Formula; Space group; Method; Volume [Å³ per atom]; observed
Cd3PCl3; Pm; PET-OMat-S (machine-learned potential); 32.3; Cd3PCl3 (P-3m1): volume = 25.71 Å³/atom (diffraction)